Calculated properties

BEEF-vdW gives ordered Hg0.6Zn0.4Te in I-4m2, tetragonal a volume of 34.9 Å³ per atom.
DFT-PBEsol gives ordered Mg0.5Zn0.5Cu2 in F-43m, cubic a volume of 13.2 Å³ per atom.
MACE-MPA-0 (machine-learned potential) gives Zn5Ni4Ir in P4/mmm, tetragonal a volume of 12.5 Å³ per atom.
DFT-HSE06 gives Ta2C in R-3m, rhombohedral a volume of 13.9 Å³ per atom. As measured, Ta2C (P-3m1) has a volume of 13.77 Å³/atom (293 K, diffraction).
LAK gives ordered AlP0.5Sb0.5 in R3m, rhombohedral ((0001) biaxial strain, ε = -1.2%) a volume of 25.0 Å³ per atom.
rMS-RPBEl gives GaNi2CaSi in I4mm, tetragonal a volume of 16.2 Å³ per atom.
DFT-r2SCAN gives RhYTe in F-43m, cubic a volume of 22.9 Å³ per atom.
DFT-PBEsol gives half-Heusler NbCoSb a volume of 17.1 Å³ per atom.
DFT-r2SCAN gives NiMgO2 in I41/amd, tetragonal ((001) biaxial strain, ε = -1%) (remark: not the ground state) a volume of 9.1 Å³ per atom.
r2SCAN+D3(BJ) gives CdNSe3 in R-3, rhombohedral a volume of 21.0 Å³ per atom.
r2SCAN+D3(BJ) predicts that Ti3N2 in R-3c has a volume of 11.0 Å³ per atom.
PET-MAD-S 1.6 (machine-learned potential) gives SnPb2GeP4 in I-4, tetragonal a volume of 26.0 Å³ per atom.
DFT-PBEsol predicts that Ti2MoAl in Fm-3m has a volume of 15.5 Å³ per atom.
DFT-r2SCAN predicts that ordered Sn0.1Si0.3Ge0.6 in Cm, monoclinic (external pressure of 8 GPa) has a volume of 21.1 Å³ per atom.
DFT-r2SCAN gives Cs4SiGeS6 in Cm, monoclinic a volume of 34.3 Å³ per atom.
DFT (LDA) predicts that Au2Hf in I4/mmm, tetragonal has a volume of 17.4 Å³ per atom.